r2SCAN meta-GGA predicts that CuEr₂Ge₄O₁₂ in P1̄ has a minimum Ge–O interatomic distance of 1.73 angstrom, a minimum Cu–O interatomic distance of 1.95 angstrom and a minimum Er–O interatomic distance of 2.22 angstrom. r2SCAN meta-GGA gives LaMnN₂ in Pmmn (600 K) a κL along a of 3.3 W m-1 K-1, a lattice thermal conductivity along [010] of 6.1 W m-1 K-1 and a κL,c of 3.0 W m-1 K-1. HSE06 hybrid DFT gives the XPS Si 2p3/2 signal of CaFe₂Si₂ in I4/mmm a binding energy with respect to EF of 98.39 eV. r2SCAN+rVV10 gives CdMgSSe in R3m (remark: without LO-TO splitting) a maximum zone-center phonon frequency (no LO-TO splitting) of 313 cm-1. r2SCAN meta-GGA predicts that CaCo₂Si₂ in I4/mmm has a Δa/a (%) per 1% ΔV/V of 0.24 and a Δc/c0 in percent at a ΔV/V0 of 1% of 0.51. r2SCAN and r2SCAN+rVV10 gives 4H-tin disulfide (remark: signs depend on the cell's orientation) an ionic contribution to the electro-optic coefficient r51 of 0.08 pm/V, an ionic contribution to the electro-optic coefficient r33 of 0.19 pm/V and an ionic contribution to the electro-optic coefficient r13 of 0.05 pm/V. r2SCAN + spin-orbit coupling predicts that free holes in PuBr3-type neodymium bromide has a Seebeck coefficient at 300 K and a carrier concentration of 1e+18 cm⁻³ of 512 μV/K, a Seebeck coefficient at 300 K and a carrier concentration of 1e+19 cm⁻³ of 316 μV/K, a Seebeck coefficient at 300 K and a carrier concentration of 1e+20 cm⁻³ of 141 μV/K and a Seebeck coefficient at 300 K and a carrier concentration of 1e+21 cm⁻³ of 42 μV/K. r2SCAN meta-GGA predicts that FRhSe in P3m1 (remark: signs depend on the cell's orientation) has a second-order NLO tensor element d22 of 75.9 pm/V, a second-order NLO tensor element d31 of 40.1 pm/V and a second-order NLO tensor element d33 of -12.5 pm/V. r2SCAN+U predicts that Ba₃F₂Mn₂O₁₄V₄ in C2/m has a Ba RMS displacement per axis at 0 K of 0.039 angstrom, a Mn RMS displacement per axis at 0 K of 0.045 angstrom, a V RMS displacement per axis at 0 K of 0.041 angstrom, an O RMS displacement per axis at 0 K of 0.064 angstrom and a F RMS displacement per axis at 0 K of 0.064 angstrom. r2SCAN+rVV10 predicts that BaMn₂Sb₂ in I4/mmm has a first moment of the normalized barium partial phonon density of states of 68 cm-1, a first moment of the normalized manganese partial phonon density of states of 157 cm-1 and a first moment of the normalized antimony partial phonon density of states of 110 cm-1. r2SCAN meta-GGA predicts that BaBr₂·2H₂O in C2/c has a wavenumber of the most intense infrared band of 3560 cm-1, an intensity of the strongest IR band of 1920 km/mol, a total IR intensity of 5809 km/mol and a highest LO frequency of the IR-active modes of 3591 cm-1. r2SCAN meta-GGA predicts that wurtzite-derived N₃PZn₂ has a single-crystal elastic constant C11 of 347 GPa, a single-crystal elastic constant C12 of 133 GPa, a single-crystal elastic constant C13 of 105 GPa, a single-crystal elastic constant C22 of 335 GPa, a single-crystal elastic constant C23 of 117 GPa and a single-crystal elastic constant C33 of 373 GPa. r2SCAN meta-GGA gives Cr₂MnNa₂Se₆ in C2/m (300 K) an a-axis lattice thermal conductivity of a single 100 nm grain of 3.8 W m-1 K-1, a b-axis κph within one 100 nm crystallite of 3.3 W m-1 K-1 and a κL along c in a single 100 nm grain of 1.1 W m-1 K-1. r2SCAN meta-GGA gives Na4UO2(CO3)3 in Cc a highest transverse thin-film piezoelectric coefficient e31,f of 0.30 C/m² and an energy-harvesting figure of merit FOM_max of 1.5 GPa. PBEsol + spin-orbit coupling predicts that BSn₃Zr₅ in P6₃/mcm has an EPC constant λ of 0.37, a percentage of the electron-phonon coupling constant λ from the three lowest branches of 19 %, a SC transition temperature (Tc) of 0.15 K, a Tc^aniso of 0.16 K, a Tc^McMillan of 0.16 K and a superconducting transition temperature from the Allen–Dynes formula of 0.17 K. r2SCAN+rVV10 predicts that Ag3TiSe4 in P-43m has a formation energy from the elements of -0.46 eV atom⁻¹. r2SCAN meta-GGA gives cubic titanium carbide an average linear thermal expansion coefficient at 300 K of 5.9 10⁻⁶/K, a linear thermal expansivity α averaged over the range 300–1000 K of 7.5 10⁻⁶/K, a coefficient of thermal expansion at 300 K in the full quasiharmonic approximation of 6.0 10⁻⁶/K, a thermodynamic Gruneisen parameter (300 K) of 1.62, a thermal pressure coefficient at 300 K of 4.5 MPa/K and a zero-point volume expansion of 0.76 % of volume. As measured, it has a linear thermal expansion coefficient of 7.4 10⁻⁶/K (B1 (NaCl), MC_x). r2SCAN meta-GGA predicts that red lead (Pb₃O₄) in Pbam (remark: without LO-TO splitting) has a maximum zone-center phonon frequency (no LO-TO splitting) of 516 cm-1. Experiment gives Pb3O4 (minium, P42/mbc) a highest zone-centre phonon of 548 cm⁻¹ (powder, 295 K, micro-Raman). r2SCAN meta-GGA gives CaS₄Tm₂ in Pnma (600 K) a cutoff frequency for 50% of the phonon heat transport in 100 nm grains of 54 cm-1 and a cutoff frequency for 90% of the phonon heat transport in 100 nm grains of 140 cm-1. HSE06 + spin-orbit coupling gives electrons in CaAs in P-62m a Seebeck coefficient at 600 K and a carrier concentration of 1e+18 cm⁻³ of -285 μV/K, a Seebeck coefficient at 600 K and a carrier concentration of 1e+19 cm⁻³ of -339 μV/K, a Seebeck coefficient at 600 K and a carrier concentration of 1e+20 cm⁻³ of -180 μV/K and a Seebeck coefficient at 600 K and a carrier concentration of 1e+21 cm⁻³ of -69 μV/K. r2SCAN and r2SCAN+rVV10 predicts that BaSrAuAs in F-43m has a highest linear electro-optical (Pockels) coefficient of 1.93 pm/V, a (n³r)_max of 130 pm/V, a maximum n³r/ε with ε along the applied field of 4.21 pm/V and an index of refraction (n) of 4.064. r2SCAN+rVV10 gives BP₂Rb₃ in C2/c (300 K) a cutoff frequency for 50% of the phonon heat transport in 100 nm grains of 30 cm-1 and a cutoff frequency for 90% of the phonon heat transport in 100 nm grains of 74 cm-1. HSE06 + spin-orbit coupling gives Ag₂S₂Se₂SnSr in C2 a thermoelectric power of the undoped crystal along its lowest-resistivity direction at 600 K of -195 μV/K, a thermoelectric power of the undoped crystal along its lowest-resistivity direction at 900 K of -128 μV/K, a Seebeck coefficient S of the undoped material at 600 K along the axis of second-highest conductivity of 103 μV/K, a Seebeck coefficient S of the undoped material at 900 K along the axis of second-highest conductivity of 113 μV/K, an intrinsic thermopower along the third most conductive direction at 600 K of -308 μV/K and an intrinsic thermopower along the third most conductive direction at 900 K of -214 μV/K. r2SCAN + spin-orbit coupling predicts that conduction electrons in α-PbO2-type tin dioxide in Pbcn has a Seebeck coefficient at 900 K and a carrier concentration of 1e+18 cm⁻³ of -438 μV/K, a Seebeck coefficient at 900 K and a carrier concentration of 1e+19 cm⁻³ of -245 μV/K and a Seebeck coefficient at 900 K and a carrier concentration of 1e+20 cm⁻³ of -90 μV/K.